formula	space group	case	method	remark	result	lab value
ordered CsTa0.5Nb0.5O3	Pmm2	-	DFT (PBE)	doubtful	orientationally averaged effective hole mass (harmonic average) 1.662 mₑ	-
PbSe	-	free-standing 2D crystal, under an in-plane biaxial strain of +1.2%	optB88-vdW	-	electron affinity 3.38 eV	-
SnSi3O8	R3m	-	MACE-MPA-0 (machine-learned potential)	-	mean atomic volume 19.8 Å³ per atom	-
Zn6SeTe5	P3m1	-	MACE-MPA-0 (machine-learned potential)	-	elastic stiffness constant C44 18.16 GPa; Hill-averaged Poisson ratio 0.306; speed of sound (longitudinal, polycrystalline) 3.741 km s⁻¹; vt (polycrystal) 1.979 km s⁻¹; elastic-constant Debye temperature TD 214.8 K	-
ordered Hf0.5Zr0.5S2	P-4m2	-	DFT (LDA)	-	mass per unit volume 5.664 g/cm³; nearest-neighbor distance averaged over all atoms 2.510 Å; lattice parameter a 4.320 Å; cell length c 6.253 Å; average S-site bond length (first coordination sphere) 2.866 Å	-
LuYO3	P3m1	-	DFT (PBE)	without LO-TO splitting	highest Γ-point phonon frequency 503 cm^-1	-
Ga5AlP6	P3m1	+1% (0001) biaxial strain	DFT (PBE)	-	mean atomic volume 21.2 Å³ per atom	-
SnC	R3m	-1.5% (0001) biaxial strain	PET-MAD-S 1.6+D3(BJ) (machine-learned potential)	-	mean atomic volume 15.5 Å³ per atom	-
Au2BiSbS4	Cc	-	DFT (PBEsol)	doubtful: it includes the strain energy of another functional's geometry	enthalpy of formation -0.12 eV/atom	-
SnSi6Ge7	R3	-0.8% (0001) biaxial strain	vdW-DF2	-	calculated direct gap Eg,dir 1.296 eV	-
LiAu6Cd	P4/mmm	-	DFT (PBEsol)	-	lattice parameter a 4.059 Å; cell length c 8.108 Å; mass per unit volume 16.18 g/cm³; nearest-neighbor distance averaged over all atoms 2.829 Å; shortest Li nearest-neighbour distance 2.816 Å; longest Li–neighbour distance in the first coordination sphere 2.870 Å	-
Pb3ZrTi2O9	P4mm	-	DFT (LDA)	doubtful: it includes the strain energy of another functional's geometry	enthalpy of formation -2.68 eV/atom	-
YF3	Pm-3m	-	PET-OMAD-S (machine-learned potential)	-	polycrystalline shear modulus in the Voigt-Reuss-Hill approximation 29.16 GPa; VRH Young's modulus 77.46 GPa; elastic stiffness constant C11 201.9 GPa; elastic stiffness constant C12 11.94 GPa; elastic stiffness constant C44 9.39 GPa; Hill-averaged Poisson ratio 0.329	-
ordered Sn0.5Ge0.5S0.5Se0.5	R3m	-	GW (G₀W₀@PBE)	doubtful: the gap is so narrow that the bands may be crossed or inverted	calculated band gap 0.10 eV	-
Ba2ZrSnO6	Fm-3m	at p = 8 GPa	DFT (LDA)	-	calculated band gap 4.61 eV	BaZr0.5Sn0.5O3 (alloy, Pm-3m) at ambient pressure: band gap = 4.2 eV (UV-vis diffuse reflectance at room temperature)
NaFeO2	P41212	-	PBE+U	-	mean atomic volume 14.5 Å³ per atom	NaFeO2 (Pna21): volume = 13.60 Å³/atom (diffraction)
Y2Ni3PCl	R3m	-2% uniaxial strain along [0001]	DFT (LDA)	-	electronic density of states near the Fermi level (within about 0.2 eV) 0.526 states/eV per atom	-
Cd2MgS2Se	Imm2	-	DFT (PBE)	-	mass per unit volume 4.133 g/cm³; nearest-neighbor distance averaged over all atoms 2.544 Å; lattice parameter a 4.207 Å; cell parameter along the b axis 4.218 Å; cell length c 17.76 Å; avg. NN distance at the Mg site (4 neighbors) 2.532 Å	-
CoPt4Pd3Si8	Pm	-	PET-OMat-S (machine-learned potential)	-	polycrystalline shear modulus in the Voigt-Reuss-Hill approximation 60.49 GPa; VRH Young's modulus 161.5 GPa; Hill-averaged Poisson ratio 0.335; speed of sound (longitudinal, polycrystalline) 5.007 km s⁻¹; vt (polycrystal) 2.495 km s⁻¹; elastic-constant Debye temperature TD 339.7 K	-
ordered Sn0.5Ge0.5S	P1	-	r2SCAN+rVV10	-	CBM effective mass 0.25 mₑ	-
BiSb3Se4Te2	-	free-standing 2D crystal, under an in-plane biaxial strain of +1.6%	HSE06@PBE	-	IP 5.95 eV	-
CuAu-I-type GaAs0.5Sb0.5	-	+4.5% [001] uniaxial strain	MACE-MPA-0 (machine-learned potential)	-	mean atomic volume 27.0 Å³ per atom	-
Sn5ZnP2BiAs	Amm2	-	DFT (PBE)	-	minimum optical phonon frequency ω_min at the Γ point (imaginary modes negative) -60.86 cm^-1	-
SnGeC	Imm2	-	DFT (r2SCAN)	-	mean atomic volume 17.4 Å³ per atom	-